Q: What does r²SCAN+SOC give for CdAuNi₂ in P4/mmm (-1% strain applied along the [100] axis)?
A: The volume is 14.2 Å³ per atom.

Q: What does MACE-MPA-0+D3(BJ) (machine-learned potential) give for BaOCl in C2/m?
A: The bulk modulus is 30 GPa.

Task: estimate the DFT-PBEsol result for AlRh₂Ti in P4/mmm (remark: doubtful).
Answer: resistivity times mean free path, ρλ (along c) 29.87 10⁻¹⁶ Ω m²

Q: What does SG4 give for La₃O₄At in P4/mmm?
A: The elastic constant C33 is 63.11 GPa, the elastic constant C44 is 17.14 GPa, the Poisson's ratio (Hill average) is 0.267, the longitudinal speed of sound in a polycrystal is 3.766 km/s, the transverse speed of sound in a polycrystal is 2.123 km/s and the elastic Debye temperature is 256.5 K.

Task: estimate the DD-r²SCANH result for Zn₂CdMg₅O₈ in P4/mmm (at a pressure of 2.5 GPa).
Answer: theoretical smallest direct gap 5.530 eV

Task: estimate the PET-OMat-S (machine-learned potential) result for TaWZr2C4 in Pmm2 (remark: without LO-TO splitting).
Answer: top optical phonon 642 cm⁻¹

Task: estimate the DFT-HSE06 result for NbK₃Se₄ in I-43m.
Answer: volume 33.2 Å³ per atom

Task: estimate the DSH result for Zn5S4Te in I-4m2.
Answer: theoretical band gap 2.38 eV

Task: estimate the DFT-r2SCAN result for MoWTiSi₆ in Fmm2.
Answer: density 6.745 g/cm³, mean distance to the nearest neighbour 2.616 Å, lattice constant a 4.555 Å, lattice constant b 7.887 Å, lattice constant c 13.60 Å and mean distance from the Ti site to its 10 nearest neighbours 2.625 Å

Q: What does PET-OMat-S (machine-learned potential) give for SnAlLa in P-6m2?
A: The lowest optical phonon at the zone centre (negative if imaginary) is -36.18 cm⁻¹.

Task: estimate the PET-OMAD-S (machine-learned potential) result for ScGe2NbO6 in Amm2.
Answer: volume 13.4 Å³ per atom

Q: What does DFT-r2SCAN give for ZnCdMg₂S₄ in R3m (remark: doubtful)?
A: The lattice thermal conductivity along the c axis at 300 K is 1.149 W/(m K).

Task: estimate the rMS-RPBEl result for InCa₃O in Pm-3m (at a pressure of 6 GPa).
Answer: volume 21.8 Å³ per atom

Q: What does DFT-PBEsol give for Hf₃O in R-3c?
A: The density of states within about 0.2 eV of the Fermi level is 0.313 states/eV per atom.

Task: estimate the DFT-r2SCAN result for Cu₃Ge in Pm-3m.
Answer: resistivity at 300 K 5.8 μΩ cm

Q: What does DFT (LDA) give for OsV₂ in P-3m1?
A: The energy of formation is -0.35 eV per atom.

Q: What does MACE-MPA-0 (machine-learned potential) give for Sc3Pd2Ni in P4/mmm (-3% uniaxial strain along [110], other dimensions held)?
A: The lowest optical phonon at the zone centre (negative if imaginary) is 74.64 cm⁻¹.

Task: estimate the DFT-PBEsol result for Ga₂CuLaMg in I-4m2.
Answer: resistivity times mean free path, ρλ (in the basal plane) 16.40 10⁻¹⁶ Ω m², resistivity times mean free path, ρλ (along c) 10.96 10⁻¹⁶ Ω m², Poisson's ratio (Hill average) 0.263, longitudinal speed of sound in a polycrystal 4.600 km/s, transverse speed of sound in a polycrystal 2.608 km/s and elastic Debye temperature 318.8 K

Task: estimate the MACE-MPA-0 (machine-learned potential) result for AlCdAuTe₃ in Cm (remark: without LO-TO splitting).
Answer: top optical phonon 287 cm⁻¹

Task: estimate the HISS result for NiSi2 in I4/mcm.
Answer: volume 11.9 Å³ per atom
As measured, NiSi2 (Fm-3m) has a volume of 13.17 Å³/atom (diffraction).

Q: What does DFT-HSE06 give for BaSrMgB2S6 in Cm (+2% biaxial strain in the (100) plane)?
A: The theoretical band gap is 2.66 eV.

Task: estimate the BLYP result for SnLaSiSb in Pmmm (remark: doubtful: it includes the strain energy of another functional's geometry).
Answer: energy of mixing from LaSn2Sb and LaSi2Sb in the P4/mmm structure 12.16 meV/atom

Task: estimate the DFT-r2SCAN result for GaAl₇Sr₂S₁₄ in P1 (remark: doubtful).
Answer: hole mass (harmonic mean over directions) 1.081 m_e

Task: estimate the DFT-r2SCAN result for La2CdO2 in I4/mmm.
Answer: volume 22.9 Å³ per atom